TlInCl3 (space group R3, No. 146) by SevenNet-0 (machine-learned potential) -> atomic volume 33.3 Å³ per atom
K4H2ClBr (space group P2/m, No. 10), +3% isotropic strain within the (001) plane by PBEsol -> atomic volume 28.7 Å³ per atom
RbCs5P2 (space group P3m1, No. 156) by PET-OMat-S (machine-learned potential) -> atomic volume 47.5 Å³ per atom
MgIn2Se4 (magnesium indium selenide) (space group I422, No. 97) by r2SCAN+D3(BJ) -> atomic volume 25.8 Å³ per atom
ScAl3N4 (space group Amm2, No. 38), at 4 gigapascals by LDA -> atomic volume 10.9 Å³ per atom
Li2AgF3 (space group Immm) by r²SCAN -> atomic volume 10.8 Å³ per atom
Ge2BiSbTe5 (space group Cm) by r²SCAN -> atomic volume 32.7 Å³ per atom
PbSeS (space group Ima2, No. 46) by BEEF-vdW -> atomic volume 26.7 Å³ per atom
CaMg2Sb2O8 (space group P-3, No. 147) by PBEsol -> atomic volume 16.1 Å³ per atom
Zr2CuH2 (space group I4/mmm, No. 139) by HISS (remark: doubtful: it relaxed to a cell whose proportions differ from the given one's by over 8%) -> atomic volume 12.4 Å³ per atom
HfCrSi2C4 (space group P3m1, No. 156) by r²SCAN -> atomic volume 11.9 Å³ per atom
HgPO2I (space group P21/m) by rVV10 (remark: doubtful: it relaxed to a cell whose proportions differ from the given one's by over 8%) -> atomic volume 21.3 Å³ per atom
LaInSe2 (space group Pmn21, No. 31) by HISS -> atomic volume 26.8 Å³ per atom
MgZn3O4 (space group R-3m), at 2 GPa by PBEsol -> atomic volume 9.5 Å³ per atom
Mg3Pt2AuGa3 (space group P-62m, No. 189) by HSEsol -> atomic volume 17.0 Å³ per atom
2H-aluminum monophosphide, at 6 gigapascals by PBEsol -> atomic volume 19.2 Å³ per atom
BeCdO2 (space group I-42d, No. 122) by PET-MAD-S 1.6 (machine-learned potential) -> atomic volume 10.4 Å³ per atom
Zr3S5Te (space group P3m1, No. 156), at 3 gigapascals by rVV10 -> atomic volume 22.7 Å³ per atom
TiAl3-type VPt3, uniaxial strain ε = +0.75% along [110] by HSE06 -> atomic volume 14.9 Å³ per atom; vs measured: unstrained VPt3 (I4/mmm): volume = 14.36 Å³/atom (diffraction)
Lu3ScB8 (space group P6/mmm, No. 191), +1% isotropic strain within the (11-20) plane by HSE06 -> atomic volume 11.1 Å³ per atom
RbNa2TaSe4 (space group I-42m, No. 121) by r²SCAN -> atomic volume 31.9 Å³ per atom
MgRuO4 (space group Pnc2, No. 30) by SevenNet-0 (machine-learned potential) -> atomic volume 11.1 Å³ per atom
InGaAsP (space group P-4m2, No. 115), uniaxial strain ε = -0.75% along [001] by HSE06 -> atomic volume 24.2 Å³ per atom
CoPdCu2N (space group P4/mmm, No. 123) by LDA -> atomic volume 10.6 Å³ per atom